NiC4N2H8O4 (C2/m) | HSEsol | hole mass (harmonic mean over directions) 1.286 m_e | largest spin moment on one atom 1.726 μB
Cs2AsBr5 (I4mm), K substituting for Cs, 1 in 8 | DFT (PBEsol) | substitution energy 0.37 eV
4H hexagonal silver, zinc substitutional (site 2 of 2), substituted fraction x = 1/36 | MS1 (remark: doubtful: it includes the strain energy of another functional's geometry) | substitution energy -0.26 eV
In₃GaAs₄ (#160), neutral hydrogen interstitial defect, periodic cell with 48 atoms | HSE06 hybrid DFT | calculated gap between filled and empty levels 0.000 eV
(001) Nb₄CrN₅ surface (#87), 4.3 Å thin film | DFT (PBEsol) | work function 3.37 eV
xifengite (Fe₅Si₃), rhodium atom occupying a silicon lattice site, substituted fraction x = 1/12 | r2SCAN meta-GGA (remark: doubtful: the cells may differ in a second way, such as a distortion that only some of them made, so their differences needn't come from the stated change) | density of states within about 0.4 eV of the Fermi level 0.591 states/eV per atom | spin polarisation near the Fermi level -50.45 % | net spin moment of the cell 41.95 μB | largest spin moment on one atom 2.927 μB
RbKN₄ (#12) | r2SCAN meta-GGA | formation energy -0.19 eV/atom
V₂Ir₃Al (#123), tin atom occupying an aluminum lattice site, substituted fraction x = 1/4 | MS-PBEl (remark: doubtful: it includes the strain energy of another functional's geometry) | substitution energy 2.36 eV
potassium hexafluorogermanate (#225) | HISS | calculated smallest direct gap 9.999 eV
(112̄0) FeCo₃Pd₂ surface (#156), 6.5 Å thin film | r2SCAN meta-GGA | work function 4.44 eV
chalcopyrite zinc silicon arsenide (#122), boron atom occupying a zinc lattice site, substituted fraction x = 1/8 | HSE06 hybrid DFT | calculated widest gap near the Fermi level 0.872 eV | calculated gap between filled and empty levels 0.000 eV; vs measured: undoped ZnSiAs2 (I-42d): band gap = 1.7 eV
(001) RuPS surface (#14), 10.8 Å thin film | DFT (PBEsol) | electron affinity 4.96 eV
Hf₆SiBi₂ (#157), neutral vacancy on the bismuth sublattice, periodic cell with 27 atoms | OFR2 | density of states within about 0.4 eV of the Fermi level 0.600 states/eV per atom
(010) Ba₅SnS₆ surface (#12), 6.6 Å thin film | SCAN+rVV10 | electron affinity 1.85 eV
(100) Ti₃Sn surface (#139), 8.0 Å thin film | optPBE-vdW | work function 4.21 eV
Sc3MnAl3Si2 (P-62m) | r2SCAN meta-GGA (remark: not the ground state) | lattice constant a 6.602 Å | lattice constant c 4.042 Å | density 3.558 g/cm³ | mean distance to the nearest neighbour 2.639 Å | shortest distance between two atoms 2.563 Å
Pb₄STeSe₂ (#123) | r2SCAN meta-GGA | volume 30.3 Å³/atom
Ta₂VRu₅ (#55), neutral tantalum antisite on the vanadium site, 32-atom supercell, referenced to the pure elements | r2SCAN meta-GGA | formation energy -0.05 eV
BaAu3Si (R3m), (11-20) surface, 6.8 Å film | r2SCAN meta-GGA (remark: doubtful: the cells may differ in a second way, such as a distortion that only some of them made, so their differences needn't come from the stated change) | density of states within about 0.2 eV of the Fermi level 0.650 states/eV per atom
CaPb₃ (#221), neutral calcium antisite on the lead site, periodic cell with 32 atoms | rev-vdW-DF2 (remark: doubtful) | density of states within about 0.4 eV of the Fermi level 0.527 states/eV per atom
Ca₂MnPd₉ (#123), neutral vacancy on the calcium sublattice, periodic cell with 24 atoms | DFT (PBEsol) | density of states within about 0.4 eV of the Fermi level 0.919 states/eV per atom | spin polarisation near the Fermi level 0.97 % | net spin moment of the cell 9.169 μB | largest spin moment on one atom 3.951 μB
(112̄0) BaRuPtO₆ surface (#149), 5.3 Å thin film | optB88-vdW (remark: doubtful: it includes the strain energy of another functional's geometry) | surface energy 0.93 J/m2
GeSb₄S₇ (#164) | rev-vdW-DF2 | lattice constant a 3.895 Å | lattice constant c 21.45 Å
(110) Mn₂FeGe surface (#216), 10.0 Å thin film | DFT (PBEsol) (remark: doubtful) | mean distance to the nearest neighbour 2.390 Å | distance between the film's outermost nuclei 8.273 Å | shortest distance between two atoms 2.344 Å
calcium tungstate (#15), vanadium atom occupying a tungsten lattice site, substituted fraction x = 1/4 | r2SCANh | calculated widest gap near the Fermi level 3.953 eV | calculated gap between filled and empty levels 0.000 eV | net spin moment of the cell 1 μB | largest spin moment on one atom 0.246 μB
InGa₅Sb₆ (#115) | r2SCAN meta-GGA | lattice constant a 4.383 Å | lattice constant c 18.64 Å
Ta₃Te₄ (#176) | PET-OMat-S (machine-learned potential) | elastic constant C44 48.96 GPa | highest zone-centre vibration of the computed cell 202.2 cm⁻¹ | Poisson's ratio (Hill average) 0.271 | longitudinal speed of sound in a polycrystal 3.339 km/s | transverse speed of sound in a polycrystal 1.873 km/s | elastic Debye temperature 208.4 K
Mg4IrZn (I4/mcm) | DFT-LDA | density of states within about 0.4 eV of the Fermi level 0.411 states/eV per atom
MnFe₃Ni₂ (#99) | BEEF-vdW | density of states within about 0.4 eV of the Fermi level 1.101 states/eV per atom | spin polarisation near the Fermi level -46.92 % | largest spin moment on one atom 3.149 μB
Cu2ZnAlTe4 (I-42m), Cl substituting for Te, 1 in 16 | r2SCAN+D3(BJ)-ATM | substitution energy -0.92 eV
Sr2GeAsSb (P-1), (100) surface, 13.5 Å film | rMS-RPBEl (remark: doubtful: it includes the strain energy of another functional's geometry) | surface energy 0.38 J/m2
GdBiO₄ (#14) | DFT (PBEsol) | bulk modulus 124 GPa